Li2GeF6 (P321): theory against experiment

Lattice constant c. Calculations give 4.568 Å with r2SCAN. Measurements give 4.62 Å (diffraction).

Volume. Calculations give 10.04 Å³/atom with r²SCAN+rVV10, 10.26 Å³/atom with r2SCAN, 10.53 Å³/atom with PBEsol and 10.22 Å³/atom with PET-MAD-S 1.6 (machine-learned potential). In the lab it is 10.48 Å³/atom (diffraction).

Lattice constant a. Calculations give 8.37 Å with r2SCAN. In the lab it is 8.41 Å (diffraction).